Computed values

Task: estimate the MACE-MPA-0 (machine-learned potential) result for Mn2FeAl in P4/mmm, No. 123 (in the Mn2FeGa lattice).
Answer: lowest zone-center optical phonon frequency (negative if imaginary) 124.9 cm⁻¹

Q: What does rSCAN give for CuAu-type NiPt?
A: The average DOS within approximately ±0.2 eV of the Fermi level is 1.119 states/eV per atom, the mean Fermi velocity ⟨vF⟩ is 3.960 10⁵ m/s, the near-EF spin polarization is -65.84 % and the largest single-site spin moment (m_max) is 0.905 Bohr magnetons.
When Ni0.5Pt0.5 (alloy, Fm-3m) is measured, the ordered moment is 0.28 μB (for Ni, magnetic diffuse neutron scattering).

Task: estimate the rMS-RPBEl result for ordered LaIn0.5Al0.5 in Fm-3m, No. 225.
Answer: average DOS within approximately ±0.2 eV of the Fermi level 0.429 states/eV per atom and mean Fermi velocity ⟨vF⟩ 4.283 10⁵ m/s

Task: estimate the MEAM (force field) result for Co3NiMn4 in Im-3m, No. 229.
Answer: volume 11 Å³ per atom

Task: estimate the PBEsol result for ordered Ga0.5Al0.5BN2 in Amm2, No. 38 ((001) in-plane biaxial strain of -2.25%, no out-of-plane cell relaxation).
Answer: strain energy 16.93 meV per atom and average in-plane stress (tensile positive) -14.77 GPa

Task: estimate the WC result for AlBP2 in P3m1, No. 156 (ε_[1-100] = +1.5%, uniaxial).
Answer: calculated VBM–CBM gap 0.4 eV

Task: estimate the DD-RSH-CAM result for Sr4HfGe3O12 in P-1, No. 2 (in the Ca4HfGe3O12 lattice).
Answer: calculated VBM–CBM gap 6.5 eV

Q: What does HSE12+SOC give for Y2NBi in P4/nmm, No. 129 ((110) biaxial strain, ε = +1%)?
A: The calculated VBM–CBM gap is 0.0 eV.

Q: What does BEEF-vdW give for W2NbRu2Cu in P4mm (on the lattice of Ta2NbRu2Cu)?
A: The average DOS within approximately ±0.2 eV of the Fermi level is 1.195 states/eV per atom.

Task: estimate the RS-DDH result for Zn3S2Se in P-4m2, No. 115.
Answer: calculated Eg (direct) 3.042 eV

Task: estimate the HISS result for Ni3In2Ge in P6/mmm, No. 191 (in the Ni3In2Sn lattice).
Answer: calculated VBM–CBM gap 0.0 eV

Task: estimate the GFN1-xTB (tight binding) result for TiMo2Se6 in P3m1 (-0.5% biaxial strain in the (0001) plane) (remark: doubtful: it relaxed to a cell whose proportions differ from the given one's by over 8%).
Answer: volume 20 Å³ per atom

Task: estimate the r2SCAN0 result for ordered GeS0.5Te0.5 in Cm, No. 8.
Answer: calculated VBM–CBM gap 1.4 eV

Q: What does HSE03 give for MgMnCo2 in P4/mmm, No. 123 ((001) biaxial strain, ε = -1.5%) (remark: doubtful: it relaxed to a cell whose proportions differ from the given one's by over 8%)?
A: The volume is 15 Å³ per atom.

Q: What does SevenNet-l3i5 (machine-learned potential) give for Ti2WRh3 in P4/mmm, No. 123?
A: The ΔEf is -0.5 eV atom⁻¹.

Task: estimate the OFR2 result for HfZr2N in C2, No. 5.
Answer: ΔEf -1.1 eV atom⁻¹

Q: What does AM05 give for KAgO2 in C2/c, No. 15 ((001) biaxial strain, ε = +1.5%)?
A: The calculated Eg (direct) is 1.520 eV.

Q: What does r2SCAN give for TiAg in P-3m1, No. 164 (2/2 superlattice)?
A: The intrinsic resistivity at 300 K is 113 μΩ-cm.

Task: estimate the PBEsol result for HfNb2Mo in Cmmm, No. 65.
Answer: average DOS within approximately ±0.4 eV of the Fermi level 1.159 states/eV per atom

Q: What does PET-OMAD-S (machine-learned potential) give for Hg5S2Se3 in R3m?
A: The B0 is 53 GPa.

Task: estimate the rev-vdW-DF2 result for ZrTi2Te6 in P-31m.
Answer: average DOS within approximately ±0.2 eV of the Fermi level 0.468 states/eV per atom

Q: What does r2SCAN give for ordered In0.75Al0.25As0.25Sb0.75 in Amm2, No. 38 (remark: without LO-TO splitting)?
A: The highest Γ-point phonon frequency is 314 cm⁻¹.

Q: What does MS1 give for TiMo2Ir in F-43m, No. 216?
A: The ΔEf is -0.3 eV atom⁻¹.

Task: estimate the PBEsol result for 4H-Ge in P63/mmc (remark: without LO-TO splitting).
Answer: highest Γ-point phonon frequency 286 cm⁻¹
When Ge (diamond type, Fd-3m) is measured, the highest zone-centre phonon is 301 cm⁻¹ (Raman scattering).